First-principles data

formula & space group & system & experiment & theory & remark & highest phonon wavenumber at q = 0 (without LO–TO splitting) [cm^-1] \\
\hline
cubic Ca3AsI3 & Pm-3m, no. 221 & - & - & LDA & without LO-TO splitting & 199 \\
β-Sn & I41/amd & - & highest zone-centre phonon = 125.1 cm⁻¹ (beta-Sn, body-centred tetragonal, 300 K, Raman scattering) & PBE+D3(BJ) & without LO-TO splitting & 128 \\
delafossite AlAuO2 & R-3m, no. 166 & - & - & PBE & without LO-TO splitting & 675 \\
trigonal ordered In0.25Ga0.75S & P3m1, no. 156 & - & - & PET-MAD-S 1.6+D3(BJ) (machine-learned potential) & without LO-TO splitting & 352 \\
monoclinic ordered Ge0.75Si0.25 & C2/m, no. 12 & ε_[001] = +1%, uniaxial & - & LDA & without LO-TO splitting & 466 \\
B1 SiC & - & - & SiC (3-layer polytype, F-43m): highest zone-centre phonon = 795 cm⁻¹ (Raman) & PBE+D3(BJ) & without LO-TO splitting & 432 \\
trigonal NbTa2N3 & P-3m1, no. 164 & - & - & PET-OMat-S (machine-learned potential) & without LO-TO splitting & 538 \\
trigonal Sn2AgAu & P-3m1, no. 164 & - & - & PET-MAD-S 1.6 (machine-learned potential) & without LO-TO splitting & 170 \\
cubic perovskite MoBaO3 & - & at 5 gigapascals & - & PET-MAD-S 1.6 (machine-learned potential) & without LO-TO splitting & 560 \\
Zr2HfCN2 & I4/mmm & - & - & PBEsol & without LO-TO splitting & 569 \\
C15 Al2Y & - & (001) plane strained biaxially by +0.5% & - & PET-MAD-S 1.6 (machine-learned potential) & without LO-TO splitting & 357 \\
cubic SnTiBa2O6 & Fm-3m, no. 225 & - & - & PET-OMat-S (machine-learned potential) & without LO-TO splitting & 710 \\
cubic ordered Sr0.5Ca0.5NbO3 & Fm-3m, no. 225 & - & - & PBEsol & without LO-TO splitting & 792 \\
monoclinic HfSnS2Se2 & P2/m, no. 10 & - & - & r²SCAN+rVV10 & without LO-TO splitting & 313 \\
cubic InAuCu2 & F-43m, no. 216 & at 12 gigapascals & - & PBEsol & without LO-TO splitting & 195 \\
monoclinic NbAlO4 & P21/c, no. 14 & - & - & MACE-MPA-0 (machine-learned potential) & without LO-TO splitting & 759 \\